[r²SCAN] C15 HfNi2 (Fd-3m): volumetric mass density = 12.15 g/cm^3, ⟨d_NN⟩ = 2.567 Å, lattice constant a = 6.864 Å, mean Hf-site bond distance (CN = 16) = 2.877 Å [observed: a = 6.906 Å (diffraction)]
[r²SCAN] MgScZnGa (Pmmm, no. 47): volumetric mass density = 4.709 g/cm^3, ⟨d_NN⟩ = 2.853 Å, lattice constant a = 3.554 Å, unit cell dimension b = 4.464 Å, cell parameter along the c axis = 4.542 Å, mean Sc-site bond distance (CN = 12) = 2.974 Å
[r²SCAN] Zr2CdC (P6_3/mmc, no. 194): volumetric mass density = 6.929 g/cm^3, ⟨d_NN⟩ = 2.525 Å, lattice constant a = 3.332 Å, cell parameter along the c axis = 15.30 Å, mean Cd-site bond distance (CN = 12) = 3.271 Å
[r²SCAN] rocksalt TiN (Fm-3m, no. 225), under biaxial strain of +1% in the (001) plane: volumetric mass density = 5.335 g/cm^3, ⟨d_NN⟩ = 2.108 Å, minimum first-shell distance around Ti = 2.108 Å, longest Ti–neighbour distance in the first coordination sphere = 2.137 Å, perpendicular strain ε_⊥ along the (001) normal = -0.397 % [observed: unstrained TiN (Fm-3m): density = 5.43 g/cm³ (theoretical (fully dense) value)]
[PBEsol] Pt3Pd3Ag3In2Ga (Cmm2): volumetric mass density = 13.28 g/cm^3, ⟨d_NN⟩ = 2.704 Å, lattice constant a = 4.204 Å, unit cell dimension b = 12.54 Å, cell parameter along the c axis = 7.245 Å, avg. distance from Ga to its 12 NNs = 2.779 Å
[r²SCAN] BaZn2Si (R-3m): volumetric mass density = 5.225 g/cm^3, ⟨d_NN⟩ = 2.761 Å, lattice constant a = 4.271 Å, cell parameter along the c axis = 17.88 Å, mean Zn-site bond distance (CN = 6) = 2.690 Å
[r²SCAN] SrIn2O4 (P2_1/m, no. 11): volumetric mass density = 6.133 g/cm^3, ⟨d_NN⟩ = 2.212 Å, lattice constant a = 6.287 Å, unit cell dimension b = 4.289 Å, cell parameter along the c axis = 7.804 Å, conventional unit-cell parameter β = 101.2 °
[r²SCAN] Hf2NbCN (R3m, no. 160): volumetric mass density = 11.52 g/cm^3, ⟨d_NN⟩ = 2.251 Å, lattice constant a = 3.209 Å, cell parameter along the c axis = 23.08 Å, mean Nb-site bond distance (CN = 3) = 2.222 Å
[r²SCAN] CsRbAuAs (Ama2, no. 40): volumetric mass density = 5.788 g/cm^3, ⟨d_NN⟩ = 3.064 Å, lattice constant a = 6.689 Å, unit cell dimension b = 7.783 Å, cell parameter along the c axis = 10.81 Å, avg. distance from As to its 2 NNs = 2.502 Å
[PBEsol] SrHg2 (Cmmm, no. 65) (remark: doubtful: the cell's symmetry or starting geometry may have kept it from a lower structure): volumetric mass density = 9.814 g/cm^3, ⟨d_NN⟩ = 3.069 Å, avg. distance from Sr to its 14 NNs = 3.516 Å
[r²SCAN] In3Ga4P6As (R3m, no. 160): volumetric mass density = 4.572 g/cm^3, ⟨d_NN⟩ = 2.412 Å, lattice constant a = 4.013 Å, cell parameter along the c axis = 69.09 Å, mean Ga-site bond distance (CN = 4) = 2.417 Å
[r²SCAN] Ti2S (P-3m1, no. 164): volumetric mass density = 4.375 g/cm^3, ⟨d_NN⟩ = 2.424 Å, lattice constant a = 3.285 Å, cell parameter along the c axis = 5.189 Å, mean Ti-site bond distance (CN = 3) = 2.424 Å [observed: Ti2S (Pnnm): density = 4.6 g/cm³]
[r²SCAN] MgYPt2Al2 (P-3m1, no. 164): volumetric mass density = 8.476 g/cm^3, ⟨d_NN⟩ = 2.687 Å, lattice constant a = 4.391 Å, cell parameter along the c axis = 6.540 Å, mean Y-site bond distance (CN = 14) = 3.200 Å
[r²SCAN] InGa4P2Sb3 (R3m, no. 160): volumetric mass density = 5.155 g/cm^3, ⟨d_NN⟩ = 2.498 Å, lattice constant a = 4.213 Å, cell parameter along the c axis = 51.61 Å, mean Sb-site bond distance (CN = 4) = 2.635 Å
[r²SCAN] In2S3 (R-3c, no. 167): volumetric mass density = 4.851 g/cm^3, ⟨d_NN⟩ = 2.569 Å, lattice constant a = 6.601 Å, cell parameter along the c axis = 17.73 Å, shortest In–X distance (X any atom) = 2.569 Å [observed: a = 6.561, c = 17.57 Å (diffraction); In2S3 (β, I41/amd): density = 4.63 g/cm³ (300 K)]
[r²SCAN] WMoRuPt (Ama2, no. 40): volumetric mass density = 15.79 g/cm^3, ⟨d_NN⟩ = 2.535 Å, lattice constant a = 4.972 Å, unit cell dimension b = 7.124 Å, cell parameter along the c axis = 6.841 Å, mean W-site bond distance (CN = 14) = 2.875 Å
[r²SCAN] ZnBi2ZrO6 (R3, no. 146): volumetric mass density = 8.062 g/cm^3, ⟨d_NN⟩ = 2.076 Å, lattice constant a = 5.761 Å, mean Zr-site bond distance (CN = 6) = 2.115 Å
[r²SCAN] BaCuSn3 (I4mm, no. 107): volumetric mass density = 6.872 g/cm^3, ⟨d_NN⟩ = 2.863 Å, avg. distance from Cu to its 5 NNs = 2.691 Å
[r²SCAN] CdZn4Te5 (R3m, no. 160): volumetric mass density = 5.629 g/cm^3, ⟨d_NN⟩ = 2.664 Å, lattice constant a = 4.374 Å, cell parameter along the c axis = 54.05 Å, mean Te-site bond distance (CN = 4) = 2.688 Å
[PBEsol] LaCuMnGe2 (I-4m2): volumetric mass density = 7.419 g/cm^3, ⟨d_NN⟩ = 2.608 Å, lattice constant a = 4.166 Å, cell parameter along the c axis = 10.38 Å, mean La-site bond distance (CN = 16) = 3.273 Å
[r²SCAN] Sr3CaCl8 (Pm-3m): volumetric mass density = 2.936 g/cm^3, ⟨d_NN⟩ = 2.964 Å, lattice constant a = 6.923 Å, avg. distance from Sr to its 8 NNs = 3.015 Å, avg. distance from Ca to its 8 NNs = 2.947 Å
[r²SCAN] SrBe2N2 (I4/mcm): volumetric mass density = 3.735 g/cm^3, ⟨d_NN⟩ = 1.861 Å, lattice constant a = 5.600 Å, cell parameter along the c axis = 7.581 Å, mean Sr-site bond distance (CN = 16) = 2.862 Å [observed: a = 5.621, c = 7.551 Å (diffraction)]
[r2SCAN+D3(BJ)] ZrTi2S3Se3 (P3m1): volumetric mass density = 4.418 g/cm^3, ⟨d_NN⟩ = 2.524 Å, lattice constant a = 3.564 Å, cell parameter along the c axis = 17.77 Å, mean Ti-site bond distance (CN = 6) = 2.528 Å
[r²SCAN] Lu2PtPd (Fm-3m, no. 225): volumetric mass density = 13.59 g/cm^3, ⟨d_NN⟩ = 2.957 Å, lattice constant a = 6.828 Å, mean Lu-site bond distance (CN = 8) = 2.957 Å